Simulation summary

We ran RPBE//rev-vdW-DF2 on an adlayer of acac on Al/Rh-terminated RhAl(110) (1.77 nm² cell, acac: acetylacetonate) (remark: not checked against measurements; the surface itself rearranges; at best metastable in rev-vdW-DF2) and found that its ΔEf per adsorbate at θ = 5.1 nm⁻² (ref. CH4(g), H2O(g), H2(g)) is 7.37 eV.

When H interstitial in amorphous In-Ga-Zn-O (In:Ga:Zn = 1:3:6) (sample #2, 154 atoms) is calculated with HISS + transition-state theory with r2SCAN prefactors (remark: a learned potential made the glass; the activation energy is too high, to judge by measurements), the log₁₀ Dq (cm² s⁻¹), q = +1, at 100 °C is -18.2, the log₁₀ Dq (cm² s⁻¹), q = +1, at 200 °C is -14.5, the log₁₀ Dq (cm² s⁻¹), q = +1, at 300 °C is -12.1 and the log₁₀ Dq (cm² s⁻¹), q = +1, at 400 °C is -10.4.

When an In atom (bonded to 5 O at 2.11 to 2.26 Å) in amorphous InGaZnO4 (defect-free, melt-quenched sample 7) is calculated with r2SCAN with semicore states (remark: such values missed their lab check, which had only other elements; a learned potential made the glass), the ¹¹⁵In quadrupole coupling C_Q (eQV_zz/h) is -99 MHz.

When the (201) surface of NiAl in Pm-3m (unreconstructed, vicinal to Al-ended (100), second lowest-energy edge termination in PBEsol at midway chemical potentials, whose least coordinated atom is Al with 6 neighbours, with 0.5 more Al atoms per period than the crystal and its terraces would have) is calculated with RPBE on rescaled PBEsol geometries (remark: not checked against measurements), the work function is 4.33 eV. In experiments on NiAl (CsCl structure (B2), Pm-3m), the work function is 4.81 eV ((110) face, photoemission low-energy cutoff).

When the H_i–Nb_Mo complex in 2H-MoS2 in P63/mmc (2H polytype, at the measured lattice, charge 0, Cs symmetry, local vibrational mode: the highest of 3, mainly a stretch of S-H) is calculated with r²SCAN (remark: the structure may be metastable in r2SCAN), the mode frequency (harmonic) is 2491 cm^-1, the wavenumber ν̃ in the harmonic approximation for ²H on the defect's H site is 1789 cm^-1 and the harmonic LVM frequency with S-34 replacing one S-32 atom located 1.36 Å from the defect's H atom is 2489 cm^-1.

We ran r2SCAN+rVV10 on the reaction O-H* + Ru(EtCp)(dmpd) → O-Ru(EtCp)* + Hdmpd (Ru(EtCp)(dmpd) = (2,4-dimethylpentadienyl)(ethylcyclopentadienyl)ruthenium) at a full inhibitor layer of bis(dimethylamino)dimethylsilane (bound by SiMe2(NMe2)2 + H* → SiC4H12N* + C2H7N; 0.7 per nm²) on amorphous SiO2 with a methylated surface, used as a model of SiOCH, having 2.8 Si-CH3 and 1.4 OH per square nanometer (surface cell area 1.45 nm²) (remark: not checked against measurements; one patch of a glass that a learned potential made; the slab may have a lower form; the top may be a constrained point on the way into the layer) and found that its TS energy relative to separated reactants is 1.14 eV and its ΔETS = ETS(with inhibitor) − ETS(without inhibitor), best site on each surface is 0.70 eV.

When Si on Ga's site at the Ga core of the 90° Shockley partial in GaAs in F-43m (Burgers vector 1/6⟨112⟩, line along ⟨110⟩, glide plane (111), core structure: glide set, with the double-period reconstruction, one defect per 16.0 Å of line) is calculated with r²SCAN, the Si nearest-neighbour distance at the dislocation core (q = +1) is 2.37 Å, the Löwdin Q(Si), core site, charge state +1 is 0.27 e, the distance of the lowest-energy site from the dislocation core centre, charge state +1 is 1.0 Å and the excess Voronoi volume of its most stable site in the clean dislocation core, for charge state +1 is -0.3 %.

We ran rev-vdW-DF2 on Rh(CH2CHCH2)(CO)* → Rh(CO)* + CH2CHCH2* on Si-terminated RhSi(011) (MnP-type, b < a < c) (remark: this method puts whole depositions too far uphill) and found that its ΔE_rxn (species adsorbed separately) is 0.32 eV.

When the initial uptake of Mo(CO)6 with no inhibitor on Cu2O(100) (native Cu oxide model, 5.6 bridging OH/nm²) vs. a-SiO2 (4.1 OH/nm²) (precursor pressure at the surface 10 Pa) is calculated with transition-state theory on optB88-vdW//r2SCAN+rVV10 (no better than guessing on published processes) (remark: r2SCAN+rVV10 missed its lab check on sticking probabilities; first steps on ideal surfaces, not a film's selectivity; one patch of a glass that a learned potential made; the slab has a lower form; this approach missed its lab check on selectivity), the lg of the uptake rate on surface-oxidised Cu relative to that on SiO2, at 150 °C is -4.1, the lg of the uptake rate on surface-oxidised Cu relative to that on SiO2, at 250 °C is -3.4 and the lg of the uptake rate on surface-oxidised Cu relative to that on SiO2, at 350 °C is -2.9.

We ran ωB97M-V//ωB97X-D3(BJ) on the gas-phase dissociation WPhF5⁻ → WF5⁻ + Ph (remark: not checked against measurements) and found that its energy of dissociation at 0 K is 3.28 eV.

When the point defect V_Ga in GaP (charge 0, spin 3/2, about Td symmetry, nucleus: Ga with 4 P at 2.36 Å, 4.58 Å from the atom with the most spin, mean of 12 alike) is calculated with HSE, the net unpaired spin inside the atomic Voronoi polyhedron is -0.001 electrons, the site-projected net spin of s character (PAW sphere) is -0.001 electrons, the atomic p spin population ρp (PAW sphere) is -0.002 electrons and the atomic d spin population ρd (PAW sphere) is 0.001 electrons.

When LaLuO3 crystallized in a perovskite lattice (space group 62 (Pnma), zero-stress equilibrium geometry) is calculated with r2SCAN+rVV10 (remark: not checked against measurements; 4f levels left out), the normalised weight w_O at the valence band edge is 0.87, the normalised weight w_Lu at the valence band edge is 0.07, the normalised weight w_La at the valence band edge is 0.05, the proportion of the conduction band edge derived from lanthanum states is 0.70 and the proportion of the conduction band edge derived from lutetium states is 0.27.

When hcp Ru (10-11)[1-210] symmetric tilt grain boundary containing S (Γ = 1/0.66 atoms/nm²) is calculated with RPBE (remark: only its sign in r2SCAN was checked against measurements), the Rice-Wang change in cleavage work per impurity atom (negative when embrittling), impurity left in place on cleavage is -2.69 eV.

We ran RPBE + Boltzmann transport on Ru2B3 in P63/mmc (remark: the same calculation in r2SCAN missed its lab check) and found that its ρa(673 K), phonon-limited is 12.8 uOhm cm, its phonon-limited electrical resistivity along c at 673 K is 26.0 uOhm cm and its ρph,avg at 673 K (average over directions) is 15.4 uOhm cm.

When Hf0.5Zr0.5O2:Mg (Pca2₁, 3.12% cation-site substitution, 1.56% of O sites vacant for charge balance) (single-domain (111) epitaxial film at -1% in-plane biaxial strain, single Zr16Hf15MgO63 SQS, 1 ∥ long axis, 3 ∥ polarization defined relative to the fluorite phase) is calculated with DFT-LDA (remark: not checked against measurements), the d33,f along the film normal is -2.05 pm/V.

When La5Ni6In11 in Cmmm (r2SCAN-relaxed structure, c < a < b) is calculated with r²SCAN, the areal ballistic conductance for transport normal to the (111) plane is 0.243 ×10¹⁵ S/m².

When gaseous CH2CHC(CH2)2 is calculated with ωB97M-V//ωB97X-D3(BJ) (remark: not checked against measurements), the adiabatic ionization energy (rearranged cation) is 7.81 eV.

When the noncentrosymmetric orthorhombic Pca2₁ polymorph of HfO2 (in-plane lattice fixed to the polar phase's (111) plane at -2% biaxial strain, most stable orientation of this phase) is calculated with r2SCAN+rVV10, the CN_eff(Hf) is 6.8, the average bond distance of Hf to its bonded neighbors is 2.117 Å, the CN_eff(O) is 3.4 and the average bond distance of O to its bonded neighbors is 2.116 Å.

We ran transition-state theory on ωB97M-V//r2SCAN+rVV10 on the reaction GeH4 → GeH3* + H* (with the H going to the surface's N or O, opening one of the surface's Si-N bonds) on amorphous Si2N2O substrate exposing 1.7 NH2, 3.4 OH and 3.4 NH sites per square nanometer (1.18 nm² surface unit cell, gas-phase pressure of 10 Pa) (remark: r2SCAN+rVV10 missed its lab check on sticking probabilities; an unconfirmed saddle; its edge-sharing tetrahedra may be unusually reactive; one patch of a glass that a learned potential made; the slab has a lower form; with estimated vibrations) and found that its log10 of the forward rate constant from the adsorbed state (s⁻¹) at 250 °C is -6.3.

We ran rev-vdW-DF2 on Br-substituted RuAl(100) (Al-terminated, one Al → Br, site depth 2.8 Å) and found that its Br z-coordinate relative to the top atoms of the clean slab (positive towards vacuum) is -2.95 Å, its shift of Br from its lattice site is 0.13 Å, its shortest Br–Ru distance is 2.49 Å, its shortest Br–Al distance is 2.93 Å, its Br Bader charge is -0.20 e and its largest atomic displacement in the host lattice is 0.09 Å.

When a single Si vacancy in the near-interface region of HfO2 on (001)-oriented Si (4-fold Si-coordinated site in Si, 1.7 Å away from interface 1, where the upper Si(001) face meets HfO2) is calculated with HSE (remark: one site in one model; the carrier is trapped on other atoms nearby; not converged with the cell's size; this method missed its lab check; includes rebonding), the vertical (Franck–Condon) transition level from charge state -1 to -2, above EV of Si is 1.60 eV, the E_relax after vertical transition (-1 → -2) is 0.56 eV, the vertical (Franck–Condon) transition level from charge state -2 to -1, above EV of Si is 0.79 eV, the E_relax after vertical transition (-2 → -1) is 0.25 eV and the mass-weighted structural difference between the equilibrium geometries in charge states -1 and -2 is 6.2 amu^½ Å.

We ran r²SCAN on the point defect As_Nb in B-Nb2O5 and found that its minimum As–O interatomic distance in charge state +4 is 1.71 Å, its magnitude of the As displacement from its lattice site for defect charge +4 is 0.39 Å, its minimum As–O interatomic distance in charge state 0 is 1.77 Å, its magnitude of the As displacement from its lattice site for defect charge 0 is 0.18 Å, its minimum As–O interatomic distance in charge state -2 is 1.76 Å and its magnitude of the As displacement from its lattice site for defect charge -2 is 0.21 Å.

When the H_i–V_Al complex in AlN (charge +1, spin 3/2, about Cs symmetry, nucleus: Al with 4 N at 1.87 to 1.88 Å, 1.88 Å from the atom with the most spin, mean of 2 alike, the lower in isotropic coupling's size of 2 such) is calculated with HSE (remark: a state with opposed spins is lower; the ground state is unsure; the isotropic part lacks core polarization), the ²⁷Al principal hyperfine constant Aii (smallest in magnitude) is -8.50 MHz, the intermediate-magnitude principal value of the ²⁷Al hyperfine tensor is -9.63 MHz and the largest-magnitude principal component of A(²⁷Al) is -9.90 MHz.

We ran r2SCAN-D4//ωB97X-D3(BJ) on gaseous RuF3(NH2) (name: amidotrifluororuthenium) (remark: not checked against measurements) and found that its vertical electron detachment energy of the anion is 3.21 eV.